First-principles data

## LiClO4 in F-43m
DFT-PBE results
magnetization M: 0.00 Bohr magnetons per atom

## orthorhombic lithium manganese oxide (LiMnO2) in Pnma
r2SCAN+U results
average volume per atom: 9.1 Å^3/atom
measured: LiMnO2 (Pmmn): volume = 9.23 Å³/atom (diffraction)

## LuOsBe in P63/mmc
DFT (r2SCAN) results
magnetization M: 0.00 Bohr magnetons per atom

## orthorhombic lanthanum gadolinium iron oxide (LaGdFe2O6) in Pmc21
r2SCAN+U results
crystallographic density Dx: 7.03 g/cm³

## Li2AuTaTe4 in I222
r2SCAN+rVV10 results
energy per unit area required to peel a layer from the bulk: 17.7 meV/Å^2

## monoclinic lithium neodymium oxide (LiNdO2) in P21/c
DFT (r2SCAN) results
remark: 4f levels left out
calculated electronic band gap: 4.06 eV

## monoclinic MnB2O4 in C2
r2SCAN+U results
heat of formation: -2.49 eV atom⁻¹

## orthorhombic nickel manganese oxide (NiMnO3) in P212121
r2SCAN+rVV10 results
average volume per atom: 9.0 Å^3/atom

## Fe3Cr3O8 in R-3m
r2SCAN+U results
crystallographic density Dx: 5.06 g/cm³
decomposition energy (negative if stable): 23 meV/atom

## monoclinic lanthanum copper sulfide (LaCuS2) in P21/c
hybrid DFT (HSE06) results
magnetization M: 0.00 Bohr magnetons per atom

## monoclinic Fe2O5P in C2/c
hybrid DFT (HSE06) results
maximum on-site magnetic moment: 3.97 μB
Js: 0.00 T
FM stabilisation energy against the most favourable competing order: -61 meV per magnetic atom
measured: Fe2O5P (Pnma): ordered moment = 4.22 μB (for Fe, the larger of two iron sites, at 12.1 K)

## trigonal sodium calcium yttrium fluoride (NaCaYF6) in P3
a fit to the RPA's screening (on r2SCAN's bands) results
range-separation parameter: 1.50 Å⁻¹

## Ba3SrCo4O12 in Pmm2
r2SCAN+U results
average volume per atom: 12.9 Å^3/atom

## tetragonal magnesium tungsten nitride (Mg3WN4) in I4/mmm
hybrid DFT (HSE06) results
magnetization M: 0.00 Bohr magnetons per atom

## monoclinic potassium manganese iron oxide (KMnFeO4) in P21/m
r2SCAN+U results
remark: the magnetic order is undecided
maximum on-site magnetic moment: 3.95 μB
Js: 0.25 T
FM stabilisation energy against the most favourable competing order: -32 meV per magnetic atom

## rhombohedral rubidium scandium selenide (RbScSe2) in R-3m
DFT-PBE results
heat of formation: -1.59 eV atom⁻¹